Simulation summary

| crystal | space group | functional | remark | result | experiment |
|---|---|---|---|---|---|
| In5Sn4Bi | P4/mmm | r2SCAN | - | imaginary dielectric function ε_2 (interband only) at 0.5 eV 83; imaginary dielectric function ε_2 (interband only) at 0.75 eV 59; imaginary dielectric function ε_2 (interband only) at 1 eV 49; imaginary dielectric function ε_2 (interband only) at 1.25 eV 41; imaginary dielectric function ε_2 (interband only) at 1.5 eV 35; imaginary dielectric function ε_2 (interband only) at 2 eV 28 | - |
| Rb2LiAlSb2 | Ibam | r2SCAN+rVV10 | - | principal component of the electric field gradient at the rubidium site -1.40 ×10²¹ V/m²; η_Q(Rb) 0.12; magnitude of the Rb quadrupole coupling constant 4.51 MHz; highest ν_NQR(Rb) 2.26 MHz; principal component of the electric field gradient at the lithium site 0.085 ×10²¹ V/m²; η_Q(Li) 0.49 | - |
| SrIrSn2 | Cmcm | r2SCAN | - | volume per atom 24 Å³ per atom | - |
| Cu2V3W(PO4)6 | P1 | r2SCAN+U | - | computed SOC-corrected band gap 0.00 eV | - |
| Am2TaVO6 | P2_1/c | r2SCAN+U | - | volume per atom 13 Å³ per atom | - |
| PtGeSe | P2_1/c | r2SCAN | - | imaginary dielectric function ε_2 (interband only) at 0.5 eV 0.02; imaginary dielectric function ε_2 (interband only) at 0.75 eV 2.4; imaginary dielectric function ε_2 (interband only) at 1 eV 7.0; imaginary dielectric function ε_2 (interband only) at 1.25 eV 6.4; imaginary dielectric function ε_2 (interband only) at 1.5 eV 6.8; imaginary dielectric function ε_2 (interband only) at 2 eV 19 | - |
| Ca2CoNbO6 | P2_1/c | r2SCAN+U | - | principal component of the electric field gradient at the calcium site -1.99 ×10²¹ V/m²; η_Q(Ca) 0.62; magnitude of the Ca quadrupole coupling constant 1.96 MHz; highest ν_NQR(Ca) 0.404 MHz; principal component of the electric field gradient at the cobalt site -0.30 ×10²¹ V/m²; η_Q(Co) 0.26 | - |
| Rb2CaNpO4 | P2/m | r2SCAN+U | - | computed direct band gap 2.17 eV; computed SOC-corrected band gap 1.94 eV | - |
| Pt2Ag4Au3 | C2/m | r2SCAN | - | mean interband ε″ (800–2500 nm) 29 | - |
| Fr2NpO3 | Cmc2_1 | r2SCAN+rVV10 | - | ΔE_f -2.5 eV atom⁻¹ | - |
| Fe2Al | P-3m1 | r2SCAN | metallic, and in good metals electrons carry most of the heat | PBEsol Wiedemann-Franz electronic thermal conductivity κ_el at 300 K 92 W m-1 K-1; bulk-to-shear modulus ratio 1.87; v_l 6.53 km s⁻¹; transverse acoustic velocity 3.65 km s⁻¹; average sound velocity 4.06 km s⁻¹; Debye temperature 523 K; minimum lattice thermal conductivity κ_min 1.4 W m-1 K-1 | - |
| FePd | Pmma | r2SCAN+SOC | - | MAE/V 0.74 MJ/m³; magnetocrystalline anisotropy energy 0.13 meV per magnetic atom; μ₀H_a 1.2 T; dimensionless magnetic hardness (κ) 0.64; upper limit of the energy product 448 kJ/m³; net spin magnetization 1.50 T | FePd (L1_0, P4/mmm): magnetic anisotropy constant = 1.8 MJ/m³ (300 K, uniaxial Ku), saturation magnetisation = 1.382 T (298 K) |
| K2Pb2US6 | C2/m | r2SCAN+rVV10 | - | energy above hull (E_hull) 39 meV atom⁻¹; atomization energy per atom 4.15 eV atom⁻¹; calculated density 4.79 g/cm³; energy of formation including the spin-orbit interaction -1.168 eV atom⁻¹ | - |
| SmZnAsO | P4/nmm | HSE06 | 4f levels left out | computed E_gap 1.8 eV | band gap = 1.9 eV (optical) |
| K3ReClF6 | P4/mbm | r2SCAN | - | fluorine 2p occupation number per atom 5.6; band center ε_2p − E_VBM of occupied F states -5.01 eV | - |
| Mo2FeNi | P4/mmm | r2SCAN | - | plasma frequency 6.01 eV; rms electron group velocity at E_F 5.13 ×10⁵ m/s; ρ·λ 7.73 ×10⁻¹⁶ Ω m²; minimum plasma frequency 5.54 eV; largest intraband plasma frequency 6.24 eV; ρ_0λ along the best axis 7.34 ×10⁻¹⁶ Ω m² | - |
| NiPdCuSb | F-43m | r2SCAN | - | reflectance (λ = 450 nm) 49 %; reflectance (λ = 550 nm) 42 %; reflectance (λ = 633 nm) 34 %; reflectance (λ = 650 nm) 36 % | - |
| MgCoRh2N | P4/mmm | r2SCAN | - | 3d-projected local density of states at the Fermi level per eV per cobalt atom 0.49; 4d-projected local density of states at the Fermi level per eV per rhodium atom 0.90; 2p-projected local density of states at the Fermi level per eV per nitrogen atom 0.25 | - |
| Bi3VO7 | P-1 | r2SCAN | - | volume per atom 16 Å³ per atom | - |
| AgAu2Zn2 | C2/m | r2SCAN | - | C11 150 GPa; C12 121 GPa; C13 95.8 GPa; C22 156 GPa; C23 105 GPa; C33 170 GPa | - |
| AsSO5 | P-1 | r2SCAN | - | computed E_gap 2.2 eV | - |
| dicalcium stannide | P6_3/mmc | r2SCAN | - | volume-specific absorption cross-section σ_abs/V of a small sphere in H₂O (400–700 nm) 15 μm²/μm³; volume-specific absorption cross-section σ_abs/V of a small sphere in H₂O (700–1350 nm) 1.8 μm²/μm³ | - |
| GdTiGe | I4/mmm | r2SCAN | - | imaginary dielectric function ε_2 (interband only) at 3 eV 12; imaginary dielectric function ε_2 (interband only) at 5 eV 8.1 | - |
| ZrTiPt | Imma | r2SCAN | - | total magnetic moment per atom 0.0 μB/atom | - |